crystal & symmetry & system & functional & remark & result & measured \\
\hline
InAlTeS$_{2}$ & Cm & - & HSE06+D3(BJ) & doubtful & CBM effective mass 0.50 m0 & - \\
TaNb2Cr2Mo & Cmmm & - & DFT (PBEsol) & - & incompressibility 223 GPa & - \\
monoclinic Ga$_{2}$O$_{3}$ & - & under biaxial strain of -1.2% in the (100) plane & optB86b-vdW & - & computed lowest direct bandgap 2.448 eV & unstrained Ga2O3 (β, monoclinic, C2/m): smallest direct gap = 4.76 eV \\
InCu$_{3}$O$_{2}$ & R-3m & at a pressure of 10 GPa & DFT (PBEsol) & - & ρλ figure of merit for c-axis transport 65.31 10⁻¹⁶ Ω m² & - \\
ordered Sn$_{0.6}$Si$_{0.1}$Ge$_{0.3}$ & R3m & - & PET-OMAD-S (machine-learned potential) & - & transverse sound velocity v$_{t}$ of the polycrystalline aggregate 2.004 km/s; Θ$_{D}$ (elastic) 216.0 K & - \\
Tl$_{2}$PtBr$_{5}$Cl & I4mm & - & DFT (PBEsol) & doubtful & harmonic average of the effective mass of holes over crystal directions 1.021 m0 & - \\
C$_{2}$CdN$_{2}$S$_{2}$ & P2$_{1}$/c & - & rVV10 & - & E$_{f}$ 0.04 eV/atom & C2CdN2S2 (phase not stated): formation enthalpy = 12.43 kcal/mol, or 0.077 eV/atom (298 K) \\
Ca$_{3}$N$_{2}$ & P-3m1 & under biaxial strain of -2.4% in the (10-10) plane & HSE06 hybrid DFT & - & cell volume per atom 17.0 Å³ per atom & - \\
HfRhPtAu & Pmmm & - & PET-OMAD-S (machine-learned potential) & - & lowest Γ-point phonon frequency excluding acoustic modes (imaginary reported as negative) 102.8 cm⁻¹ & - \\
ZnMoO$_{4}$ & P2$_{1}$/c & - & DFT (PBEsol) & without LO-TO splitting & highest phonon wavenumber at q = 0 (without LO–TO splitting) 997 cm⁻¹ & ZnMoO4 (P2/c): highest zone-centre phonon = 878 cm⁻¹ (powder, FT-Raman) \\
AgAlS2 & P3m1 & +0.75% biaxial strain in the (11-20) plane & HLE16 & - & mean electronic dielectric constant ε$_{∞}$ 5.593; direction-averaged n(0) 2.365 & unstrained AgAlS2 (chalcopyrite, I-42d): refractive index = 2.3 \\
BaCuZnAl & R3m & - & PET-MAD-S 1.6 (machine-learned potential) & - & lowest Γ-point phonon frequency excluding acoustic modes (imaginary reported as negative) 64.04 cm⁻¹ & - \\
BaAuZn$_{2}$Si & I4mm & - & DFT (PBEsol) & - & incompressibility 73 GPa & - \\
Mg$_{2}$Pb$_{4}$Se$_{5}$Te & P3m1 & - & PET-OMat-S (machine-learned potential) & - & E$_{f}$ -0.62 eV/atom & - \\
ordered Ga$_{2}$Se$_{2.5}$S$_{0.5}$ & Cm & - & MACE-MPA-0+D3(BJ) (machine-learned potential) & - & G$_{H}$ 14.43 GPa; polycrystalline Young's modulus (Hill) 38.27 GPa; highest zone-center phonon frequency of the computed cell 335.4 cm⁻¹; mixing energy relative to Ga$_{2}$S$_{3}$ and Ga$_{2}$Se$_{3}$ in the Cmc21 structure 1.918 meV atom⁻¹; isotropic Poisson ratio (VRH) 0.326 & - \\
zinc-blende MgSe & - & - & DFT (PBEsol) & - & static dielectric constant ε$_{0}$ 7.2 & - \\